Fe6 Pd1 Pt1 (space group P4/mmm) (shear strain of +2.4% between the [100] and [001] directions) was studied in PBEsol, where its theoretical electronic band gap equals 0.00 eV.

Within PBE, Ga2 Pd2 Sm1 (space group I4/mmm) (uniaxial [100] strain of -0.8%) is found to have a theoretical electronic band gap of 0.00 eV.

Within r2SCAN+rVV10, ordered W0.25Mo0.75O3 (space group Pm) (+2.4% (001) biaxial strain) is found to have a theoretical electronic band gap of 2.06 eV.

Sc2GaAlO6 (space group R3) (on the lattice of Sc2InAlO6) was studied in LDA, where its theoretical electronic band gap equals 4.18 eV.

ZrTi2N3 (space group P-3m1) (on the lattice of ZrV2N3) was studied in PBEsol, where its theoretical electronic band gap equals 0.00 eV.

rutile (TiO2) (pressure: 4.5 GPa) was studied in PBE0, where its theoretical electronic band gap equals 4.10 eV. In the lab, TiO2 (rutile, P42/mnm) at ambient pressure shows a band gap of 3.1 eV (bulk).

B2 Fe1 Ni1 (space group Pmc21) (+2.25% (001) biaxial strain) was studied in WC, where its theoretical electronic band gap equals 0.00 eV.

Cl3 Fe1 Rb1 (space group P63/mmc) (-2% (0001) biaxial strain) was studied in HSEsol, where its theoretical electronic band gap equals 2.89 eV.

Hf1 O2 (space group Pbca) (+2.4% (001) biaxial strain, out-of-plane dimension fixed) was studied in TPSS, where its theoretical electronic band gap equals 4.05 eV. In experiments on unstrained Hf1 O2 (phase not stated), the band gap is 5.5 eV (bulk).

ordered Hf0.5Ti0.5Br2.5Cl1.5 (space group P1) (-3% (001) biaxial strain) was studied in PBE+D3(BJ), where its theoretical electronic band gap equals 1.73 eV.

Within PBEsol, CuPt-ordered Ga0.5Al0.5As (+2% (0001) biaxial strain) is found to have a theoretical electronic band gap of 0.24 eV.

Al1 B1 N1 Sb1 (space group P-6m2) was studied in optB88-vdW, where its theoretical electronic band gap equals 0.21 eV.

Ag3 In1 O2 (space group Cmce) (-1% (100) biaxial strain) was studied in PBE+D3(BJ), where its theoretical electronic band gap equals 0.00 eV.

AlPO4 (space group Pnma) was studied in r²SCAN, where its theoretical electronic band gap equals 6.56 eV. As measured, AlPO4 (phase not stated) has an optical gap of 8.1 eV.

ordered In0.75Ga0.25Sb (space group P-43m) was studied in rSCAN (remark: doubtful: the gap is so narrow that the bands may be crossed or inverted), where its theoretical electronic band gap equals 0.12 eV.

Within PBE0, B1 LiCl is found to have a theoretical electronic band gap of 8.74 eV. Experiment gives LiCl (Fm-3m) a band gap of 9.5 eV (NaCl structure, approximate value).

Within AM05, HfTiO4 (space group P-4m2) is found to have a theoretical electronic band gap of 2.37 eV. In experiments on HfTiO4 (orthorhombic, Pbcn), the optical gap is 3.42 eV (film, as deposited, indirect allowed transition, XPS Hf:Ti 0.48:0.52, optical absorption).

Within rSCAN, C1 Hf1 N1 Zr1 (space group P3m1) is found to have a theoretical electronic band gap of 0.00 eV.

MoCSi (space group I4mm) (+1% biaxial strain in the (001) plane) was studied in PBEsol, where its theoretical electronic band gap equals 0.00 eV.

Within r²SCAN, a 2D sheet of ordered Hf0.5Zr0.5Si0.5Ge0.5Te4 (+2% uniaxial strain along the shortest lattice vector, other dimensions fixed) is found to have a theoretical electronic band gap of 1.04 eV.

C8 Cs1 (space group P6/mmm) was studied in LDA, where its theoretical electronic band gap equals 0.00 eV. When C8 Cs1 (phase not stated) is measured, the band gap is 0 eV (a metal, no gap).

Within HSEsol, Au2P3 (space group C2/m) (remark: doubtful: the gap is so narrow that the bands may be crossed or inverted) is found to have a theoretical electronic band gap of 0.12 eV.

PdGe (space group P63mc) (on the lattice of PbGe) was studied in PBE, where its theoretical electronic band gap equals 0.00 eV.

Within r2SCAN+rVV10, 2H-SnS2 (space group P-3m1) (+3.6% shear strain between [1-100] and [0001]) is found to have a theoretical electronic band gap of 1.73 eV. Experiment gives unstrained SnS2 (P-3m1) a band gap of 2.28 eV (single crystal, XPS and inverse photoemission).

Within PW91, a sheet of Pt3S3Te2Se (-1% biaxial strain in its plane) is found to have a theoretical electronic band gap of 1.13 eV.

B4 Ga1 P5 (space group Cm) (shear strain of +1.2% between the [001] and [010] directions) was studied in GFN1-xTB (tight binding), where its theoretical electronic band gap equals 1.13 eV.

Within PBE, MgHfFe2Pt2 (space group Imm2) (+1% biaxial strain in the (001) plane) is found to have a theoretical electronic band gap of 0.00 eV.

Within HSEsol, cubic double perovskite Sr2MnWO6 is found to have a theoretical electronic band gap of 1.68 eV.

Within PBEsol, F9 Sc2 Y1 (space group Cmmm) is found to have a theoretical electronic band gap of 6.34 eV.

thortveitite (Sc2Si2O7) (space group C2/m) was studied in HSE06, where its theoretical electronic band gap equals 6.34 eV.

Within MS2, Ga (space group Cmce) (-1.2% biaxial strain in the (001) plane) is found to have a theoretical electronic band gap of 0.00 eV. Experiment gives unstrained Ga (Cmce) a band gap of 0 eV (a metal, no gap).

Cd1 Mg1 O3 Zn1 (space group P-3m1) (-2% (11-20) biaxial strain) was studied in PBE, where its theoretical electronic band gap equals 1.13 eV.